Calculated properties

We ran r²SCAN on NiAs-type barium oxide and found that its strongest Raman line is 79 cm-1, its strongest Raman line percent of area is 100, its strongest Raman line efficiency is 220 ×10⁻⁹ per cm per sr, its total Raman efficiency is 220 ×10⁻⁹ per cm per sr and its mean electronic permittivity is 4.18. As measured, BaO (Fm-3m) has an electronic permittivity of 4 (square of refractive index).

When tetragonal Ca$_2$GeN$_4$Si (I$\bar{4}$) is calculated with r²SCAN, the strongest Raman line is 539 cm-1, the strongest Raman line percent of area is 45, the strongest Raman line efficiency is 160 ×10⁻⁹ per cm per sr, the total Raman efficiency is 350 ×10⁻⁹ per cm per sr and the mean electronic permittivity is 4.91.

We ran r²SCAN on orthorhombic Ba$_4$O$_{10}$PtTi$_2$ (Cmce) and found that its strongest Raman line is 724 cm-1, its strongest Raman line percent of area is 27, its strongest Raman line efficiency is 390 ×10⁻⁹ per cm per sr, its total Raman efficiency is 1500 ×10⁻⁹ per cm per sr and its mean electronic permittivity is 4.60.

We ran r²SCAN+rVV10 and r²SCAN on gamma-gallium selenide (R3m) and found that its strongest Raman line is 135 cm-1, its strongest Raman line percent of area is 74, its strongest Raman line efficiency is 4100 ×10⁻⁹ per cm per sr, its total Raman efficiency is 5500 ×10⁻⁹ per cm per sr and its mean electronic permittivity is 6.86. Experiment gives GaSe (phase not stated) an electronic permittivity of 7 (single crystal, optical dielectric constant).

We ran r²SCAN+rVV10 and r²SCAN on triclinic Ag$_2$BaGeS$_3$Se (P1) and found that its strongest Raman line is 364 cm-1, its strongest Raman line percent of area is 26, its strongest Raman line efficiency is 1500 ×10⁻⁹ per cm per sr, its total Raman efficiency is 5700 ×10⁻⁹ per cm per sr and its mean electronic permittivity is 6.29.

When trigonal CaO$_6$SiTe (P312) is calculated with r²SCAN, the strongest Raman line is 744 cm-1, the strongest Raman line percent of area is 67, the strongest Raman line efficiency is 310 ×10⁻⁹ per cm per sr, the total Raman efficiency is 460 ×10⁻⁹ per cm per sr and the mean electronic permittivity is 3.22.

We ran r²SCAN+rVV10 and r²SCAN on 4H-PbI2 (P63mc) and found that its strongest Raman line is 96 cm-1, its strongest Raman line percent of area is 79, its strongest Raman line efficiency is 2500 ×10⁻⁹ per cm per sr, its total Raman efficiency is 3100 ×10⁻⁹ per cm per sr and its mean electronic permittivity is 5.60. In the lab, PbI2 (P-3m1) shows an electronic permittivity of 7.2 (single crystal, in the basal plane, 300 K, spectroscopic ellipsometry).

When rhombohedral AlIn$_2$O$_6$Sc (R3) is calculated with r²SCAN, the strongest Raman line is 209 cm-1, the strongest Raman line percent of area is 17, the strongest Raman line efficiency is 48 ×10⁻⁹ per cm per sr, the total Raman efficiency is 290 ×10⁻⁹ per cm per sr and the mean electronic permittivity is 4.14.

We ran r²SCAN on tetragonal CaMo$_2$O$_8$Sr (I$\bar{4}$m2) and found that its strongest Raman line is 328 cm-1, its strongest Raman line percent of area is 22, its strongest Raman line efficiency is 120 ×10⁻⁹ per cm per sr, its total Raman efficiency is 560 ×10⁻⁹ per cm per sr and its mean electronic permittivity is 3.11.

When BaAu2SnSeS3 (P1) is calculated with r²SCAN+rVV10 and r²SCAN, the strongest Raman line is 53 cm-1, the strongest Raman line percent of area is 20, the strongest Raman line efficiency is 3400 ×10⁻⁹ per cm per sr, the total Raman efficiency is 17000 ×10⁻⁹ per cm per sr and the mean electronic permittivity is 6.58.

We ran r²SCAN on Li3VO4 (Pmn21) and found that its strongest Raman line is 842 cm-1, its strongest Raman line percent of area is 43, its strongest Raman line efficiency is 150 ×10⁻⁹ per cm per sr, its total Raman efficiency is 340 ×10⁻⁹ per cm per sr and its mean electronic permittivity is 3.06.

When tetragonal ZnIn$_2$Te$_4$ (zinc indium telluride) (P$\bar{4}$2m) is calculated with r²SCAN+rVV10 and r²SCAN, the strongest Raman line is 109 cm-1, the strongest Raman line percent of area is 35, the strongest Raman line efficiency is 9400 ×10⁻⁹ per cm per sr, the total Raman efficiency is 27000 ×10⁻⁹ per cm per sr and the mean electronic permittivity is 8.79.

We ran r²SCAN on orthorhombic F$_2$Mg$_2$O$_3$Se (Pnma) and found that its strongest Raman line is 854 cm-1, its strongest Raman line percent of area is 45, its strongest Raman line efficiency is 130 ×10⁻⁹ per cm per sr, its total Raman efficiency is 280 ×10⁻⁹ per cm per sr and its mean electronic permittivity is 2.68.

We ran r²SCAN on monoclinic Ga$_2$Mg$_2$N$_4$Sr (Cm) and found that its strongest Raman line is 450 cm-1, its strongest Raman line percent of area is 17, its strongest Raman line efficiency is 120 ×10⁻⁹ per cm per sr, its total Raman efficiency is 710 ×10⁻⁹ per cm per sr and its mean electronic permittivity is 5.47.

When orthorhombic MoO$_3$ (molybdenum trioxide) (Pna2$_1$) is calculated with r²SCAN, the strongest Raman line is 859 cm-1, the strongest Raman line percent of area is 50, the strongest Raman line efficiency is 5200 ×10⁻⁹ per cm per sr, the total Raman efficiency is 10000 ×10⁻⁹ per cm per sr and the mean electronic permittivity is 5.30. Experimentally, MoO3 (Pnma) has an electronic permittivity of 5.7.

When rhombohedral SrS$_2$O$_6$ (strontium dithionate) (R3) is calculated with r²SCAN+rVV10 and r²SCAN, the strongest Raman line is 314 cm-1, the strongest Raman line percent of area is 35, the strongest Raman line efficiency is 90 ×10⁻⁹ per cm per sr, the total Raman efficiency is 250 ×10⁻⁹ per cm per sr and the mean electronic permittivity is 2.17.